Computed values

compound; space group; system; method; remark; result; observed
CaPbSe2 (calcium lead selenide); #65; -; DFT (PBEsol); -; average volume per atom 27 Å^3/atom; -
TaNi2Si2 (tantalum nickel silicide); #139; -; PET-OMat-S (machine-learned potential); -; bulk elastic modulus 198 GPa; -
Ba2Au2Sn; Immm; -1.5% biaxial strain in the (100) plane; HSE06 hybrid DFT; -; "near-Fermi-level density of states (DOS, window half-width ≈ 0.2 eV) 0.247 states/eV per atom; energy difference ΔE with respect to the unstrained lattice 2.981 meV atom⁻¹; mean in-plane normal stress in the tension-positive convention -1.105 GPa"; -
RbAsF4; #5; -; r2SCAN meta-GGA; -; frequency of the highest optical mode at Γ in the computed cell 647.2 cm⁻¹; -
Ga3P2Sb; #119; -; DD-PBE0; -; calculated minimum vertical band gap 0.849 eV; Ga3P2Sb (alloy, F-43m): band gap = 1.7 eV (film, spectroscopic ellipsometry)
CsBaP (cesium barium phosphide); #129; -; r2SCAN0; -; calculated energy band gap 2.3 eV; -
CsYSnCl6; P312; -0.75% biaxial strain in the (0001) plane; HSE06 hybrid DFT; -; calculated energy band gap 4.8 eV; -
MoAs2; C2/m; +4.5% uniaxial strain along [001], other dimensions held; MGGAC; -; near-Fermi-level density of states (DOS, window half-width ≈ 0.2 eV) 0.264 states/eV per atom; -
Mg4CdZnO6 (magnesium cadmium zinc oxide); #6; -; SevenNet-l3i5 (machine-learned potential); -; ΔEf -2.1 eV/atom; -
CaFe2Si2 (calcium iron silicide); #139; -2% [100] uniaxial strain; DFT (PBEsol); -; average volume per atom 15 Å^3/atom; -
Li5HF4; #166; (0001) plane strained biaxially by +2%; DFT (PBEsol); -; average volume per atom 8 Å^3/atom; -
karrooite (MgTi2O5); Cmcm; -; r2SCAN+rVV10; -; average volume per atom 11 Å^3/atom; volume = 11.37 Å³/atom (diffraction)
AuCuIn2Te4; I-4; -; PET-OMAD-S (machine-learned potential); -; "VRH shear modulus G 15.64 GPa; modulus of elasticity (Hill average) 42.37 GPa; elastic stiffness constant C11 60.04 GPa; elastic stiffness constant C12 41.85 GPa; elastic stiffness constant C13 42.88 GPa; elastic stiffness constant C33 61.10 GPa"; -
KMgBi; P4/nmm; at 8 GPa; r2SCAN meta-GGA; -; ΔV/V0 -19.31 %; -
Sc2ZnC (scandium zinc carbide); #194; -; PET-OMat-S (machine-learned potential); -; "VRH shear modulus G 37.59 GPa; modulus of elasticity (Hill average) 95.88 GPa; elastic stiffness constant C11 151.1 GPa; elastic stiffness constant C12 50.27 GPa; elastic stiffness constant C13 33.84 GPa; elastic stiffness constant C33 112.5 GPa"; -
Ag2BiAsO6; #5; +1.2% [100] uniaxial strain; DFT-LDA; -; average volume per atom 13 Å^3/atom; -
Pt6GaSb (platinum gallium antimonide); #225; -; HSE06 hybrid DFT; -; near-Fermi-level density of states (DOS, window half-width ≈ 0.2 eV) 0.310 states/eV per atom; -
Ga2AlP2As; #156; (0001) plane strained biaxially by +1.2%; r2SCAN meta-GGA; -; "a-axis length 3.955 Å; lattice parameter c 9.523 Å; crystallographic density Dx 3.904 g cm⁻³; mean nearest-neighbour distance 2.382 Å; shortest Al nearest-neighbour distance 2.365 Å; longest Al–neighbour distance in the first coordination sphere 2.432 Å"; -
kesterite AgCuZnSnSe4; -; -; DFT (PBEsol); -; lowest zone-centre optic mode frequency (negative when imaginary) 41.12 cm⁻¹; -
AgZn2AlS2O2; Fmm2; -; r2SCAN+D4; -; "harmonic mean of the directional hole effective masses 0.685 m₀; frequency of the highest optical mode at Γ in the computed cell 723.5 cm⁻¹; AgZn2AlS4–AgZn2AlO4 mixing energy (I-42m endmembers as reference) 63.30 meV atom⁻¹"; -
intermetallic HfPdCuGa; #216; -; MACE-MPA-0 (machine-learned potential); without LO-TO splitting; ω_max(Γ) 159 cm⁻¹; -
PdRh2; P-3m1; -; vdW-DF2; -; average volume per atom 16 Å^3/atom; -
HfZr2Se3Te3; P3m1; at 3 GPa; rev-vdW-DF2; -; near-Fermi-level density of states (DOS, window half-width ≈ 0.2 eV) 0.274 states/eV per atom; -
HP-bismuth oxide; -; -; r2SCAN meta-GGA; -; average volume per atom 16 Å^3/atom; Bi2O3 (P-421c): volume = 16.88 Å³/atom (diffraction)